Computed values

Calculations on NbTaK2O6 [P4/mmm] (+4.5% uniaxial strain along [100]) with PBEsol yield a computed smallest direct gap of 1.922 eV.

With PBE, we obtain for NbNaO3 [R3m] a computed smallest direct gap of 3.561 eV. Experimentally, NbNaO3 (Pbcm) has a smallest direct gap of 4.45 eV (295 K, spectroscopic ellipsometry).

With rVV10, we obtain for BN [P63/mmc] (+1% biaxial strain in the (0001) plane, other dimensions held) a computed smallest direct gap of 3.526 eV. Measurements on BN (hexagonal (layered), P63/mmc) find a smallest direct gap of 6.42 eV (film, 300 K, photocurrent excitation spectroscopy).

With PBE0@PBE, we obtain for Zn3BeTe4 [Cm] (+3% uniaxial strain along [001]) a computed smallest direct gap of 2.976 eV.

Calculations on h-ScN [P63/mmc] with HSE03 yield a computed smallest direct gap of 2.051 eV. Experiment gives ScN (rock-salt, Fm-3m) a smallest direct gap of 2.1 eV.

With GW (G₀W₀@PBE), we obtain for Al2PAs [R3m] (-0.5% uniaxial strain along [0001]) a computed smallest direct gap of 2.957 eV.

Calculations on delafossite InAgO2 [R-3m] (-3.6% biaxial strain in the (10-10) plane, other dimensions held) with HSE06+D4 yield a computed smallest direct gap of 3.022 eV. Experiment gives unstrained InAgO2 (3-layer polytype, R-3m) a smallest direct gap of 3.0 eV (powder, diffuse reflectance).

With PBEsol, we obtain for MgGeN2 [P3m1] (-2.25% biaxial strain in the (0001) plane, other dimensions held) a computed smallest direct gap of 0.394 eV. Measurements on MgGeN2 (Pna21) find a band gap of 4.28 eV (film, optical transmittance).

Calculations on AlLiO2 [P3m1] with PBEsol yield a computed smallest direct gap of 2.068 eV.

Calculations on BiTeCl [P63mc] (+1.6% biaxial strain in the (0001) plane, other dimensions held) with PBE0 yield a computed smallest direct gap of 2.340 eV. In experiments on BiTeCl (P63mc), the band gap is 0.77 eV (an absorption edge that doping may raise slightly, at 5 K, by infrared transmission, on thin flakes).

With PBEsol, we obtain for Na2Te [P63/mmc] a computed smallest direct gap of 0.500 eV.

Calculations on Zr2LaKO6 [I-42m] (at 4.5 GPa) with HSE06 yield a computed smallest direct gap of 5.575 eV.

With B3PW91, we obtain for SnGe3 [P-6m2] (remark: doubtful) a computed smallest direct gap of 0.442 eV.

With HSE06@PBE, we obtain for Ge3Sn3N8 [P-6] (-2.4% biaxial strain in the (0001) plane) a computed smallest direct gap of 1.960 eV.

With PBEsol, we obtain for GeSi3O8 [C2] (-2.4% biaxial strain in the (001) plane) a computed smallest direct gap of 4.798 eV.

With PBEsol, we obtain for Li4MoCrO8 [Amm2] (-2.4% uniaxial strain along [010], other dimensions held) a computed smallest direct gap of 2.806 eV.

With HSE06@PBE, we obtain for 19H-SiC (+2.4% biaxial strain in the (0001) plane, other dimensions held) a computed smallest direct gap of 4.083 eV. In experiments on unstrained SiC (3C, F-43m), the smallest direct gap is 6.0 eV (298 K).

Calculations on Hg2ZnCd3SSe5 [P3m1] with HSE06 yield a computed smallest direct gap of 0.644 eV.

Calculations on a sheet of CdF2 (+1% biaxial strain in its plane) with LDA yield a computed smallest direct gap of 3.736 eV.

Calculations on cubic perovskite PbCsF3 (-0.75% biaxial strain in the (001) plane) with PBEsol yield a computed smallest direct gap of 2.421 eV.

Calculations on Cd6SSe4Te [P3m1] with HSE06 yield a computed smallest direct gap of 0.838 eV.

Calculations on SnSiO4 [F-43m] with HSE06@PBE yield a computed smallest direct gap of 4.894 eV.

With GW (G₀W₀@PBE), we obtain for Ruddlesden-Popper TiSr2O4 a computed smallest direct gap of 4.007 eV.

Calculations on NaRbCO3 [P3m1] (-1.5% uniaxial strain along [0001], other dimensions held) with HSE06@PBE yield a computed smallest direct gap of 4.781 eV.